Q: What does DFT-LDA give for Se2S [C2] ((001)-plane biaxial strain: -2%)?
A: The calculated band gap is 0.4 eV.

Task: estimate the PBE+D3(BJ) result for WMoS3Se [P3m1] ((0001) biaxial strain, ε∥ = +1.6%, ε⊥ = 0).
Answer: energy relative to the unstrained cell 7.500 meV/atom and mean in-plane stress, positive in tension 4.211 GPa

Task: estimate the r2SCAN meta-GGA result for SnSiO4 [Cc].
Answer: volume 16 Å³ per atom

Task: estimate the MACE-MPA-0 (machine-learned potential) result for LaPbAlNbO6 [P42/mmc].
Answer: shear modulus (Hill average) 66.84 GPa, Young's modulus (Hill average) 179.4 GPa, highest zone-centre vibration of the computed cell 706.0 cm⁻¹, energy relative to the F-43m order 17.02 meV/atom, Poisson's ratio (Hill average) 0.342 and longitudinal speed of sound in a polycrystal 6.113 km/s

Q: What does WC give for HgZnSeTe [R3m] (on the lattice of CdZnSeTe)?
A: The calculated band gap is 0.0 eV.

Task: estimate the PW91 result for CdMnTe2 [P3m1] (remark: not the ground state; doubtful: it includes the strain energy of another functional's geometry).
Answer: formation energy -0.2 eV per atom

Q: What does MACE-MPA-0 (machine-learned potential) give for perovskite-type rubidium niobate [Amm2]?
A: The volume is 15 Å³ per atom.
In the lab, it shows a volume of 13.63 Å³/atom (300 K, diffraction).

Q: What does DFT-LDA give for Cd2ZnCl6 [C2/m] ((010)-plane biaxial strain: +1.6%)?
A: The electron effective mass is 0.33 electron masses.

Task: estimate the DFT (PBEsol) result for ZrSnS4 [P-4m2].
Answer: volume 21 Å³ per atom

Q: What does DFT (PBEsol) give for HfZr3O8 [Amm2] (uniaxially strained by +1.5% along [100])?
A: The longest distance from Hf to its first shell of neighbours is 2.074 Å and the mean transverse strain is -0.493 %.

Task: estimate the DFT (PBE) result for manganese metagermanate [R3c].
Answer: volume 10 Å³ per atom
Experimentally, MnGeO3 (Pbca) has a volume of 12.07 Å³/atom (diffraction).

Q: What does PBE+D2 give for an ultrathin sheet of indium monosulfide (fixed InSe cell)?
A: The electron affinity is 4.7 eV.

Task: estimate the SevenNet-0 (machine-learned potential) result for SnGeSi6 [P-42m] (at 0.5 GPa).
Answer: lowest optical phonon at the zone centre (negative if imaginary) 105.9 cm⁻¹

Task: estimate the PET-OMat-S (machine-learned potential) result for RuIr3O8 [Cmmm].
Answer: volume 11 Å³ per atom

Task: estimate the WC result for LiBa2ReO6 [Fm-3m] (fixed LiSr2ReO6 cell).
Answer: calculated band gap 2.0 eV

Task: estimate the DFT (PBE) result for SnAl2HfO6 [P4/mmm] (at 2 GPa).
Answer: lattice constant a 3.697 Å, lattice constant c 7.486 Å, density 7.257 g/cm³, mean distance to the nearest neighbour 1.992 Å, shortest distance from Al to its first shell of neighbours 1.833 Å and longest distance from Al to its first shell of neighbours 1.911 Å